Tl3FeCl5 (space group I422); hybrid DFT (HSE06); calculated least direct gap: 3.41 eV; calculated band gap with spin-orbit coupling: 3.31 eV
Rb4NaI5 (space group R-3m); r2SCAN+rVV10; volume: 45.2 Å³ per atom
ZrPd2In2 (space group Pmmn); DFT (r2SCAN); mean Bader charge (Zr): 1.67 e; mean Bader charge (Pd): -1.11 e; mean Bader charge (In): 0.27 e
RhSi (space group P21/c); DFT (r2SCAN); colour CIELAB (L*): 75; colour CIELAB (a*): 1; colour CIELAB (b*): 2; colour CIELAB (C*): 2
Na2AuAsI6 (space group R3); r2SCAN+rVV10; calculated least direct gap with spin-orbit coupling: 1.96 eV
Np2O(PO4)2 (space group Cmce); DFT (r2SCAN); calculated band gap: 1.21 eV
CaN2 (space group I4/mmm); hybrid DFT (HSE06); calculated least direct gap: 1.59 eV
Y2AgIn2 (space group C2/m); DFT (r2SCAN); plasma frequency: 2.79 eV; rms Fermi velocity: 3.79 ×10⁵ m/s; resistivity times mean free path: 25.9 ×10⁻¹⁶ Ω m²; lowest plasma frequency: 2.12 eV; highest plasma frequency: 3.28 eV; resistivity times mean free path along best axis: 19.4 ×10⁻¹⁶ Ω m²
Ag2MoO2F4 (space group C2/m); r2SCAN+rVV10; distance to the next valence band: 0.52 eV
Rb2KTl3F6 (space group C2/m); DFT (r2SCAN); formation energy: -2.36 eV per atom
HfZr2Ni4Bi2Sb2 (space group I-42m); DFT (r2SCAN); quadrupole coupling size (Sb): 111 MHz; highest NQR line (Sb): 30.4 MHz
KY2Ti2O5S2 (space group P4/mmm); DFT (r2SCAN); states at the Fermi level: 0.21 per eV per atom
β-VO(PO4); DFT (r2SCAN); hole mass (along b): 1.6 m_e; hole mass (along c): 5.8 m_e; hole mass (along a): 6.5 m_e
SrMgF4 (space group P21/c); DFT (r2SCAN); volume: 13.4 Å³ per atom [experimental value: SrMgF4 (P21): volume 13.20 Å³/atom (150 K, diffraction)]
La2Ir4As3P (space group P-4m2); DFT (r2SCAN); interband ε2 (0.5 eV): 41; interband ε2 (0.75 eV): 28; interband ε2 (1 eV): 16; interband ε2 (1.25 eV): 17; interband ε2 (1.5 eV): 17; interband ε2 (2 eV): 19
ordered MgHf0.5Zr0.5N2 (space group P2/m); DFT (r2SCAN); elastic constant (C11): 348 GPa; elastic constant (C12): 92.3 GPa; elastic constant (C13): 77.6 GPa; elastic constant (C22): 459 GPa; elastic constant (C23): 74.1 GPa; elastic constant (C33): 459 GPa
Cs2Ce2SnS6 (space group C2/m); r2SCAN+rVV10; distance to the next valence band: 1.16 eV
Gd2Zn(SO4)2(TeO3)2 (space group P-1); DFT (r2SCAN); hole mass (at 3° from a): 1.9 m_e; hole mass (at 15° from c): 35 m_e; hole mass (at 2° from the normal to the ac plane): 49 m_e
ordered Ba0.5Sr0.5Ni2Ge (space group P-6m2); DFT (r2SCAN); unscreened plasma energy of free electrons: 5.01 eV; least unscreened plasma energy over polarisations: 0.72 eV; lowest plasmon: 11.59 eV; plasmonic quality −ε1/ε2 at 633 nm: 0.03; sunlight absorbed by an opaque piece: 45 %; daylight through a 10 nm film: 38 %
W3Te2S4 (space group P3m1); r2SCAN+rVV10; volume: 21.0 Å³ per atom
Ba2SrAg6 (space group P6/mmm); DFT (r2SCAN); interband ε2 (0.5 eV): 34; interband ε2 (0.75 eV): 28; interband ε2 (1 eV): 14; interband ε2 (1.25 eV): 16; interband ε2 (1.5 eV): 22; interband ε2 (2 eV): 12
Co2RhTe6 (space group C2/m); DFT (r2SCAN); electrons per atom (filled shells, Co 3d): 8.0; band centre from the Fermi level (filled shells, Co 3d): -1.97 eV; electrons per atom (filled shells, Rh 4d): 8.3; band centre from the Fermi level (filled shells, Rh 4d): -3.26 eV; electrons per atom (filled shells, Te 5s): 1.8; band centre from the Fermi level (filled shells, Te 5s): -12.01 eV
Ba4BiSn3O12 (space group Im-3m), 119Sn Mössbauer effect; DFT (r2SCAN); isomer shift against CaSnO3 or SnO2 (Sn): 0.27 mm/s; quadrupole splitting (Sn): 0.39 mm/s; field gradient Vzz (Sn): -4.71 ×10²¹ V/m²; field gradient's asymmetry (Sn): 0.00
YAg2Zn4 (space group I4/mmm); DFT (r2SCAN); bulk modulus: 94 GPa